| formula | symmetry | system | theory | remark | result | experiment |
|---|---|---|---|---|---|---|
| SnNiO$_{2}$Cl$_{2}$ | - | atomically thin sheet, +1.5% uniaxial strain along a shortest lattice vector | LDA | - | maximum spin magnetic moment on a single atom 1.464 Bohr magnetons; E(ε) − E(0) 1.641 meV per atom | - |
| titanium hafnium niobium oxide (TiHf$_{2}$NbO$_{8}$) | Cmm2 | - | GGA-PBEsol | - | maximum spin magnetic moment on a single atom 0.368 Bohr magnetons | - |
| VNbO4 | Pmma | spins alternating (010) planes | r2SCAN+rVV10 | - | maximum spin magnetic moment on a single atom 1.324 Bohr magnetons | - |
| strontium magnesium manganese fluoride (Sr$_{2}$Mg$_{2}$MnF$_{10}$) | C2/m | - | r²SCAN | - | maximum spin magnetic moment on a single atom 4.610 Bohr magnetons | - |
| OsK$_{2}$H$_{5}$Br | I4mm | - | GGA-PBE | not the ground state | maximum spin magnetic moment on a single atom 1.077 Bohr magnetons | - |
| Mn5S4Se | R3m | on the lattice of Cd5S4Se | LAK | - | maximum spin magnetic moment on a single atom 4.534 Bohr magnetons | - |
| rubidium chromium niobium oxide (RbCrNb$_{2}$O$_{7}$) | Pmc2$_{1}$ | - | r²SCAN | - | maximum spin magnetic moment on a single atom 2.940 Bohr magnetons | - |
| chromium difluoride (CrF$_{2}$) | P2$_{1}$/c | +0.75% uniaxial strain along [100] | GGA-PBEsol | - | maximum spin magnetic moment on a single atom 3.462 Bohr magnetons; E(ε) − E(0) 0.021 meV per atom; uniaxial stress σ (positive in tension) 0.271 GPa | unstrained CrF2 (P21/c): ordered moment 3.96 μB (for Cr, 4.2 K) |
| FeAgC$_{2}$O$_{6}$ | R$\bar{3}$ | -2% uniaxial strain along [0001] | revPBE | not the ground state | maximum spin magnetic moment on a single atom 4.046 Bohr magnetons | - |
| Cs6Cr2O5 | Cm | +0.5% uniaxial strain along [100] | GGA-PBE | - | maximum spin magnetic moment on a single atom 1.950 Bohr magnetons; E(ε) − E(0) 0.002 meV per atom; uniaxial stress σ (positive in tension) 0.062 GPa | - |
| tolbachite (cupric chloride) | - | - | r2SCAN+rVV10 | - | maximum spin magnetic moment on a single atom 0.552 Bohr magnetons | ordered moment 0.5 μB (monoclinic layered, for Cu, 2 K, neutron powder diffraction) |
| sodium manganese(III) oxide (NaMnO$_{2}$) | P2/c | -1.6% biaxial strain in the (010) plane | GGA-PBEsol | - | maximum spin magnetic moment on a single atom 3.411 Bohr magnetons; E(ε) − E(0) 4.248 meV per atom; mean in-plane stress σ$_{∥}$ (positive = tensile) -3.821 GPa | unstrained NaMnO2 (C2/m): ordered moment 2.92 μB (for Mn, neutron powder diffraction) |